Within WC, a Fe-on-Cu substitution (FeCu) in tetragonal CuNiRu<sub>2</sub> in P4/mmm (site fraction 1/9) (remark: doubtful) is found to have a total magnetization of the cell of 1.602 Bohr magnetons. alpha-molybdic oxide in Pnma was studied in HSE12, where its theoretical largest energy gap near the Fermi level equals 3.706 eV and its theoretical energy gap between occupied and unoccupied states equals 3.706 eV. When it is measured, the band gap is 3.2 eV (orthorhombic alpha-MoO3). Within r2SCAN meta-GGA, a hexagonal RuSc<sub>6</sub>P<sub>2</sub>(10-10) slab in P-62m (6.2 Å thick film) is found to have a mean NN distance of 2.643 Å, a film thickness measured between the outermost atomic centers of 4.797 Å and a minimum atomic pair distance r<sub>min</sub> of 2.599 Å. hexagonal Sn<sub>3</sub>Mg<sub>6</sub>Ba<sub>2</sub> in P-62m was studied in HSE06 hybrid DFT (remark: doubtful: it includes the strain energy of another functional's geometry), where its enthalpy of formation equals -0.4 eV/atom. A Ga-on-Al substitution (GaAl) (next to 10 Al and 2 Ni) in orthorhombic nickel trialuminide in Pmmm (site fraction 1/24) was studied in GGA-PBEsol, where its DOS near E<sub>F</sub> (about ±0.4 eV) equals 0.375 states/eV per atom. Within GGA-PBEsol, Nb substituting for Mo in MoNi5 in F-43m (1 in 4) is found to have a DOS near E<sub>F</sub> (about ±0.4 eV) of 0.933 states/eV per atom. Pb3Hg3SeTe2S3 in Cm was studied in GGA-PBEsol (remark: doubtful), where its hole effective mass m<sub>h</sub>* harmonically averaged over directions equals 0.666 m₀. A (110) film of RhNiCuGa (about 8 Å thick) was studied in vdW-DF3-opt1 (remark: doubtful), where its DOS near E<sub>F</sub> (about ±0.2 eV) equals 0.745 states/eV per atom.